DFT (PBEsol) predicts that MoNbN (space group P3m1) has a crystallographic density Dx of 8.827 g/cc, a ⟨dNN⟩ of 2.110 Å, a lattice constant a of 3.084 Å, a lattice parameter c of 4.635 Å and an average nearest-neighbor distance at the 3-coordinate Mo site of 2.098 Å.

DFT (PBE) predicts that spinel CdIn2O4 (space group Fd-3m) (+1.6% biaxial strain in the (001) plane) has a crystallographic density Dx of 6.567 g/cc, a ⟨dNN⟩ of 2.210 Å, a minimum first-shell distance around O of 2.204 Å, a longest O–neighbour distance in the first coordination sphere of 2.245 Å and an out-of-plane strain normal to (001) of -2.085 %. In experiments on unstrained CdIn2O4 (spinel, Fd-3m), the density is 6.92 g/cm³ (powder).

DFT (PBEsol) predicts that the lithium gallium oxide LiGaO₂ (space group R3m) has a crystallographic density Dx of 4.175 g/cc, a ⟨dNN⟩ of 1.837 Å, a lattice constant a of 3.101 Å and an average nearest-neighbor distance at the 3-coordinate Li site of 1.895 Å. Experiment gives LiGaO2 (phase not stated) a density of 4187 kg/m³ (single crystal, orthorhombic 2mm).

rVV10 gives Ga₃GeS₇Sb (space group P3m1) a crystallographic density Dx of 4.173 g/cc, a ⟨dNN⟩ of 2.546 Å, a lattice constant a of 3.707 Å, a lattice parameter c of 21.00 Å and an average nearest-neighbor distance at the 6-coordinate Ga site of 2.580 Å.

r2SCAN meta-GGA gives ordered Ga₀.₂₅Al₀.₇₅N (space group Cm) (chemically ordered, Cm) a crystallographic density Dx of 4.029 g/cc and a ⟨dNN⟩ of 1.894 Å.

DFT (PBEsol) gives ordered TaHf₀.₅Ti₀.₅O₄ (space group Immm) a crystallographic density Dx of 8.550 g/cc, a ⟨dNN⟩ of 2.017 Å, a lattice constant a of 6.084 Å, a b of 6.694 Å, a lattice parameter c of 6.831 Å and an average nearest-neighbor distance at the 6-coordinate Ta site of 2.026 Å.

DFT (PBEsol) gives LiHg (space group R-3m) a crystallographic density Dx of 8.956 g/cc, a lattice constant a of 3.175 Å and an average nearest-neighbor distance at the 12-coordinate Hg site of 3.021 Å.

DFT (PBE) gives GaAlN2 (space group P3m1) (P3m1 order with 12% unlike pairs) a crystallographic density Dx of 4.625 g/cc, a ⟨dNN⟩ of 1.926 Å, a lattice constant a of 3.173 Å and a lattice parameter c of 20.54 Å.

DFT (PBE) predicts that GeHfO₈Zr₂ (space group P4̄m2) has a crystallographic density Dx of 6.903 g/cc, a ⟨dNN⟩ of 2.018 Å, a lattice constant a of 3.548 Å, a lattice parameter c of 10.73 Å and an average nearest-neighbor distance at the 4-coordinate Ge site of 1.979 Å.

DFT (PBEsol) gives rhombohedral BiAlO3 (space group R3c) a crystallographic density Dx of 8.595 g/cc, a ⟨dNN⟩ of 1.977 Å, a lattice constant a of 5.360 Å, a lattice parameter c of 13.23 Å and an average nearest-neighbor distance at the 6-coordinate Al site of 1.921 Å. As measured, it has a density of 8.201 g/cm³ (perovskite, from unit-cell volume) and a = 5.375, c = 13.391 Å (powder).

DFT (PBEsol) gives Hg2GaBC2 (space group P-6m2) a crystallographic density Dx of 9.192 g/cc, a ⟨dNN⟩ of 2.205 Å, a lattice constant a of 3.070 Å, a lattice parameter c of 11.19 Å and an average nearest-neighbor distance at the 12-coordinate Hg site of 3.089 Å.

DFT (PBEsol) gives CCr₂N₃Ta₂ (space group C2/m) a crystallographic density Dx of 11.55 g/cc, a ⟨dNN⟩ of 2.062 Å, a lattice constant a of 11.60 Å, a b of 2.885 Å, a lattice parameter c of 4.896 Å and a β angle of the conventional unit cell of 114.1 degrees.

DFT (PBE) gives Al₂MnAg intermetallic (space group P4/mmm) a crystallographic density Dx of 6.063 g/cc, a ⟨dNN⟩ of 2.636 Å, a lattice constant a of 2.800 Å, a lattice parameter c of 7.574 Å and an average nearest-neighbor distance at the 12-coordinate Ag site of 2.872 Å.

DFT (PBEsol) gives MgCNi3 (space group Pm-3m) (-0.8% biaxial strain in the (001) plane) a crystallographic density Dx of 6.634 g/cc, a ⟨dNN⟩ of 2.032 Å, a minimum first-shell distance around Ni of 1.872 Å, a longest Ni–neighbour distance in the first coordination sphere of 1.897 Å and an out-of-plane strain normal to (001) of 0.519 %.

r²SCAN+rVV10 predicts that GeBi3GaSe7 (space group P3m1) has a crystallographic density Dx of 6.966 g/cc, a ⟨dNN⟩ of 2.781 Å, a lattice constant a of 4.014 Å, a lattice parameter c of 22.58 Å and an average nearest-neighbor distance at the 6-coordinate Ga site of 2.716 Å.

r2SCAN meta-GGA gives IP₂S₄Sc (space group P4/mmm) a crystallographic density Dx of 3.082 g/cc, a ⟨dNN⟩ of 2.416 Å, a lattice constant a of 4.461 Å, a lattice parameter c of 9.803 Å and an average nearest-neighbor distance at the 4-coordinate P site of 2.318 Å.